{"compound": "zinc-blende CdTe", "method": "WC", "polycrystalline shear modulus in the Voigt-Reuss-Hill approximation [GPa]": 13.11, "Hill Young's modulus E_H [GPa]": 35.86, "elastic stiffness coefficient c44 [GPa]": 18.44, "polycrystalline transverse sound velocity [km/s]": 1.505, "elastic-constant Debye temperature T_D [K]": 155.2, "experimental value": "shear modulus = 13.9 GPa (polycrystal), Young's modulus = 35.9 GPa (ceramic, 298 K, hot pressed), C44 = 19.94 GPa (zincblende, 298 K), transverse speed of sound = 1.7 km/s (zincblende, 300 K), Debye temperature = 160 K (zincblende, calorimetric, low-temperature limit)"}
{"compound": "CoMnNi3Pd3", "space_group": "P-4m2, tetragonal", "system": "+1% equibiaxial strain in (001), other strain components zero", "method": "PBE", "density of states within about 0.2 eV of the Fermi energy [states/eV per atom]": 1.038, "spin polarisation in the vicinity of the Fermi level [%]": -72.02, "maximum spin magnetic moment on a single atom [Bohr magnetons]": 3.666}
{"compound": "LiI", "space_group": "P63mc", "system": "-0.75% biaxial strain in the (0001) plane", "method": "GLLB-SC", "conduction-band effective mass [mₑ]": 0.36}
{"compound": "BMo", "space_group": "I4_1/amd, tetragonal", "system": "+3% [100] uniaxial strain, lateral dimensions fixed", "method": "PBEsol", "nearest-neighbor distance averaged over all atoms [angstrom]": 2.107, "distance from boron to the closest atom in its first coordination shell [angstrom]": 1.866, "longest B–neighbour distance in the first coordination sphere [angstrom]": 1.904}
{"compound": "zinc-blende AlP", "system": "+2.4% equibiaxial strain in (110), other strain components zero", "method": "GFN1-xTB (tight binding)", "remark": "without LO-TO splitting", "highest-frequency Γ mode without LO–TO splitting [cm^-1]": 346, "experimental value": "unstrained AlP (F-43m): zone-centre TO phonon = 54.6 meV (300 K)"}
{"compound": "CdPt7", "space_group": "Fm-3m, cubic", "method": "GFN1-xTB (tight binding)", "polycrystalline shear modulus in the Voigt-Reuss-Hill approximation [GPa]": 10.45, "Hill Young's modulus E_H [GPa]": 30.76, "elastic stiffness coefficient c11 [GPa]": 220.3, "elastic stiffness coefficient c12 [GPa]": 169.3, "elastic stiffness coefficient c44 [GPa]": 5.17}
{"compound": "LiPb", "space_group": "P4/mmm, tetragonal", "method": "PET-MAD-S 1.6 (machine-learned potential)", "K_0 [GPa]": 36}
{"compound": "Ti3W3C5", "space_group": "Cm", "method": "PET-OMat-S (machine-learned potential)", "min. optical phonon freq. at Γ (imag. as negative) [cm^-1]": 107.7}
{"compound": "ordered In0.75Ga0.25N", "space_group": "P3m1, trigonal", "system": "+3.6% equibiaxial strain in (10-10), other strain components zero", "method": "vdW-DF-cx", "calculated bandgap energy [eV]": 0.00}
{"compound": "CaF2-type CoSi2", "system": "-1.2% axial strain in the [111] direction", "method": "PBEsol", "volume [Å³/atom]": 12.4, "experimental value": "unstrained CoSi2 (Fm-3m): volume = 12.87 Å³/atom (diffraction)"}
{"compound": "AgAuNi4Sn4", "space_group": "Pm, monoclinic", "system": "-2.4% axial strain in the [010] direction", "method": "LDA", "unit-cell parameter a [angstrom]": 5.266, "lattice constant b [angstrom]": 4.112, "lattice constant c [angstrom]": 7.407, "density ρ [g/cc]": 10.50, "nearest-neighbor distance averaged over all atoms [angstrom]": 2.541, "distance from nickel to the closest atom in its first coordination shell [angstrom]": 2.446}
{"compound": "In3GaN3As", "space_group": "P3m1", "system": "-1% biaxial strain in the (11-20) plane", "method": "PBE", "calculated bandgap energy [eV]": 0.00}
{"compound": "Ni2AuSn", "space_group": "Fm-3m", "method": "r²SCAN", "K_0 [GPa]": 166}
{"compound": "ordered ZnS0.5Se0.5", "space_group": "P3m1, trigonal", "method": "PET-OMAD-S+D3(BJ) (machine-learned potential)", "E_f [eV per atom]": -0.72}
{"compound": "KI", "space_group": "Pm-3m", "method": "HSEsol", "calculated bandgap energy [eV]": 4.09, "experimental value": "KI (Fm-3m): optical gap = 5.8 eV (lowest absorption peak)"}
{"compound": "NiCd2ZnSe4", "space_group": "Pm", "method": "PBE", "calculated bandgap energy [eV]": 0.00}
{"compound": "ordered Hg0.5Zn0.5", "space_group": "P-6m2, hexagonal", "method": "PBEsol", "min. optical phonon freq. at Γ (imag. as negative) [cm^-1]": 76.45}
{"compound": "AgAs2CuMn2", "space_group": "Pm, monoclinic", "method": "PBE", "volume [Å³/atom]": 16.1}
{"compound": "ordered Ba0.5Ca0.5SnO3", "space_group": "P4/mmm, tetragonal", "method": "PBE", "calculated bandgap energy [eV]": 0.94}
{"compound": "Li6NBr3", "space_group": "C2/m", "method": "PBE", "E_f [eV per atom]": -1.14}
{"compound": "BaMgO6Sn2", "space_group": "P4/mmm, tetragonal", "method": "rVV10", "calculated bandgap energy [eV]": 1.29}
{"compound": "ordered In0.75Ga0.25Te0.25Se0.75", "space_group": "Cm, monoclinic", "system": "+2% axial strain in the [001] direction", "method": "PBE+D3(BJ)", "longest Ga–neighbour distance in the first coordination sphere [angstrom]": 2.680, "avg. transverse strain ε_T [%]": -0.579}
{"compound": "AuInSe2", "space_group": "P-4m2", "method": "MACE-MPA-0+D3(BJ) (machine-learned potential)", "E_f [eV per atom]": -0.26}
{"compound": "CSi", "space_group": "P-6m2, hexagonal", "method": "PBE", "volume [Å³/atom]": 9.1, "experimental value": "CSi (51-layer polytype, R3m): volume = 10.34 Å³/atom (diffraction)"}